Calculated properties

formula & space group & case & functional & remark & calculated band-gap energy [eV] & experiment \\
\hline
ordered Sc$_{0.5}$Al$_{0.5}$N & P4/mmm & - & GW (G0W0@PBE) & - & 1.85 & - \\
InAlAsBi & Pmm2 & -1% biaxial strain in the (100) plane & DFT-PBEsol & - & 0.00 & - \\
cubic strontium titanium trioxide & - & - & HSEsol & - & 3.26 & band gap = 3.2 eV (bulk) \\
chalcopyrite cadmium germanium diarsenide & - & +0.75% biaxial strain in the (001) plane & DFT-PBEsol & - & 0.00 & unstrained CdGeAs2 (I-42d): band gap = 0.53 eV (0 K) \\
ordered Mo$_{0.75}$W$_{0.25}$S$_{2}$ & Pmm2 & - & GW (G0W0@PBE) & - & 1.17 & - \\
RbAlH$_{4}$ & I$\bar{4}$m2 & - & HSE06@PBE & - & 4.93 & - \\
ordered GaSe$_{0.75}$S$_{0.25}$ & P3m1 & +1.2% shear strain between [11-20] and [0001] & r²SCAN+D3(BJ) & - & 1.46 & - \\
Cd2PI & P3m1 & - & DFT-PBEsol & doubtful: the gap is so narrow that the bands may be crossed or inverted & 0.05 & - \\
wurtzite GaP & P63mc & +1% biaxial strain in the (10-10) plane & DFT-PBEsol & - & 1.25 & GaP (P63mc): band gap = 2.19 eV (nanostructure, film, 10 K, photoluminescence excitation) \\
ordered ZrS$_{0.5}$Se$_{1.5}$ & - & 2D sheet & HSE03 & - & 1.47 & - \\
indium mononitride & F$\bar{4}$3m & +2% uniaxial strain along [111] & DFT-PBE & - & 0.00 & unstrained InN (zincblende, F-43m): band gap = 0.61 eV (direct) \\
RuFe & Cm & -0.5% biaxial strain in the (001) plane & DFT-PBEsol & doubtful & 0.00 & - \\